Computed values

## cubic NaPF6 [Fm-3m]
r2SCAN meta-GGA results
average volume per atom: 14.6 A^3/atom
observed: volume = 13.79 Å³/atom (diffraction)